At the DFT (r2SCAN) level, Ca3Cu4Si4 in Immm shows a shear modulus of 54 GPa and an E of 134 GPa.
According to DFT (r2SCAN), C40 vanadium disilicide in P6_422 has a mean atomic volume of 12.5 Å^3/atom. As measured, it has a volume of 12.82 Å³/atom (diffraction).
At the Boltzmann equation in r2SCAN+rVV10 level, rhombohedral ordered ZnTe0.5Se0.5 in R3m shows a r2SCAN BTE coherent share of κ_lat at 300 K of 1.00 %, a κ_L,max/κ_L,min at 300 K (r2SCAN, BTE) of 1.06, a lowest directional κ_L at 300 K (r2SCAN, phonon BTE) of 11.53 W m⁻¹ K⁻¹, a r2SCAN BTE mode-averaged phonon linewidth normalized by frequency at 300 K of 1.10 % and a directionally averaged lattice thermal conductivity κ_L at 300 K from the r2SCAN phonon BTE of 12.00 W m⁻¹ K⁻¹.
At the r2SCAN+rVV10 with independent particles and HSE06's gap level, monoclinic Cu2Ga2Se3S in C2 (gap: HSE06, wavelength: 589, thickness: 500) shows a polarization anisotropy of the absorption onset of 0.16 eV, an absorption coefficient at 589 nm of 4.58 per μm, a theoretical maximum solar cell efficiency for a film 500 nm thick of 27.3 % and a high-frequency dielectric constant ε_∞ in the independent-particle approximation of 7.75.
According to hybrid DFT (HSE06), hexagonal Ba3Ti3O6(BO3)2 in P-62m (carriers: electrons) has a minimum direct CB1–CB2 splitting near the CBM (HSE06, up to 5 eV) of 0.45 eV.
At the evGW0 from r2SCAN level, tetragonal titanium tin oxide TiSn2O4 in P4_2/mbc shows a minimum vertical QP gap in eigenvalue-only self-consistent GW with fixed W (evGW0) of 2.72 eV. When it is measured, the band gap is 1.5 eV (powder, surface photovoltage spectroscopy).
At the Boltzmann equation in the hybrid HSE06, with K's mass set to 133 level, K2HgSe2 in I4/mmm (temperature: 300, mass of: K, mass: 133.0) shows a coherence fraction κ_C/κ_L at 300 K (HSE06 phonon BTE, one element's mass changed) of 7.39 %, a four-phonon scattering fraction for heat-carrying phonons at 300 K (BTE, HSE06, one element's mass changed) of 25.1 %, a median mean free path for heat conduction at 300 K from the phonon Boltzmann equation with HSE06 and a modified mass for one element of 11.0 nm, a lattice thermal conductivity along the a axis at 300 K from the Boltzmann transport equation using HSE06, with the mass of one element altered of 0.91 W m⁻¹ K⁻¹, a b-axis lattice thermal conductivity κ_lat at 300 K with mass substitution on one element (HSE06, phonon BTE) of 0.91 W m⁻¹ K⁻¹ and a c-axis κ_L at 300 K (HSE06, phonon BTE, one element's mass modified) of 0.79 W m⁻¹ K⁻¹.
At the r2SCAN, harmonic level, Nd3InC in Pm-3m shows a r2SCAN frequency of the lowest optical mode at Γ (negative values denote imaginary frequencies) of -135 cm-1, an ω_max(Γ) (r2SCAN, no LO-TO splitting) of 145 cm-1, an ω_min at cell-doubling q-points (r2SCAN, negative if imaginary) of 16 cm-1, a largest imaginary phonon frequency (r2SCAN, given as negative, 0 if none) of -135 cm-1 and a highest r2SCAN phonon frequency of 451 cm-1.
At the DFT (r2SCAN) level, a (100)-oriented surface of orthorhombic zinc beryllium oxide ZnBeO2 in Pna2_1 shows a surface energy γ of 1.20 J/m^2.
At the r2SCAN+rVV10 level, Zn3MoN4 in Pmn21 shows a formation energy from the elements of -0.39 eV/atom.
At the DFT (r2SCAN) level, a (10-13)-oriented surface of θ-dinickel silicide in P6_3/mmc (without spin polarization) shows a vacuum work function of 4.79 eV. In experiments on Ni2Si (Pnma), the work function is 4.94 eV.
According to DFT (r2SCAN), β-HfMo2O8 in C2/c has a net magnetization of 0.00 μB per atom.
At the DFT (r2SCAN) level, a (201)-oriented surface of orthorhombic calcium tin hydride Ca3SnH2 in Cmcm shows a surface energy γ of 0.75 J/m^2.
At the r2SCANh level, rhombohedral ordered Mg0.8Hg0.2S in R3m (remark: without LO-TO splitting) shows a highest Γ-point phonon frequency of 410 cm-1.
At the DFT (PBEsol) level, trigonal intermetallic Sc3PtCu2 in P-3m1 shows a mean atomic volume of 16.8 Å^3/atom.
At the DFT (r2SCAN) level, PbTi2SnO6 in Amm2 shows a bulk modulus K of 75 GPa.
According to DFT (r2SCAN), monoclinic Al2Si2O7 in P2_1/c has a lattice thermal conductivity along the most conductive direction at 300 K (BTE, r2SCAN) of 21.19 W m⁻¹ K⁻¹.
According to DFT (r2SCAN), orthorhombic Zn2TiON2 in Cmc2_1 has a Debye average elastic wave velocity (v_m) of 3.65 km/s, a maximum sound velocity over all directions of 7.15 km/s, a minimum sound velocity over all directions of 3.10 km/s, an acoustic impedance Z (polycrystal) of 35.1 MRayl and a minimum lattice thermal conductivity at 300 K (Cahill model) of 1.16 W m⁻¹ K⁻¹.
At the DFT (r2SCAN) level, tetragonal intermetallic LiZr2Rh3 in P4/mmm shows a shear modulus of 53 GPa and an E of 143 GPa.
According to r2SCAN+U, triclinic barium vanadium oxide BaV8O16 in P-1 (remark: the magnetic order is undecided) has a maximum local moment m_max of 1.40 μB, a saturation magnetic polarisation J_s of 0.40 T and a magnetic energy difference ΔE = E_other − E_FM (lowest-energy other order) of 1 meV per magnetic atom.
According to r2SCAN+rVV10, B2 ScCu in Pm-3m has a mean interband contribution to Im ε between 800 and 2500 nm of 22.2, an average 700–1350 nm optical absorption per particle volume for a small spherical nanoparticle in water of 8.9 μm² per μm³ and an average 400–700 nm optical absorption per particle volume for a small spherical nanoparticle in water of 27.1 μm² per μm³.
At the Boltzmann equation in the hybrid HSE06 level, rhombohedral ordered Mg0.8Cd0.2Te in R3m shows a relative weight of the Wigner coherence term in κ_lat at 300 K (BTE with the HSE06 hybrid functional) of 0.85 %, a ratio of largest to smallest principal lattice thermal conductivity at 300 K from the phonon Boltzmann equation at the HSE06 level of 1.61, a HSE06-BTE phonon thermal conductivity at 300 K, minimised over all directions of 5.64 W m⁻¹ K⁻¹, an average fractional linewidth Γ/ω at T = 300 K from the HSE06 phonon BTE of 1.01 % and an average lattice thermal conductivity at 300 K (HSE06) of 7.9 W m⁻¹ K⁻¹.
At the r2SCAN+rVV10 level, rhombohedral ordered In1.5Ga0.5O3 in R3 shows a computed Kane energy at the minimum direct band gap of 0.19 eV.
At the DFT (r2SCAN) level, Ba2SnSe3F2 in Pnma shows a bulk modulus K of 40 GPa.
At the DFT (r2SCAN) level, monoclinic zirconium copper germanide Zr2CuGe2 in C2/m shows a ρ of 7.55 g/cm³, an energy relative to competing phases of 12 meV per atom, a cohesion energy of 5.32 eV/atom and a DOS at the Fermi level of 0.44 per eV per atom.
According to r2SCAN with the gap of HSE06, with independent particles, rhombohedral potassium metaantimonate in R-3 has an imaginary part of the film's refractive index at 365 nm of 0.00 and a n_film(365 nm) of 1.80.
According to G0W0 from r2SCAN, before the exciton, BaZrTeO6 in P-31c has a computed fundamental gap from G0W0 without electron–hole interaction of 5.47 eV.
At the DFT (r2SCAN) level, hexagonal hafnium tungsten sulfide Hf9W4S in P6_3/mmc shows a mean atomic volume of 19.9 Å^3/atom.
According to DFT (r2SCAN), a (0001)-oriented surface of trigonal intermetallic Ba7Al13 in P-3m1 has a surface energy γ of 0.47 J/m^2.
At the r2SCAN+rVV10 level, ScAl7N8 in Cm shows a bulk modulus K of 201 GPa.
According to hybrid DFT (HSE06), La2TiO5 in Cmcm has a formation energy from the elements of -3.51 eV/atom.
According to r2SCANh, SnWO4 in Pnna has a computed band-gap energy of 2.18 eV. In experiments on SnWO4 (Pnna), the band gap is 1.7 eV (α, approximate).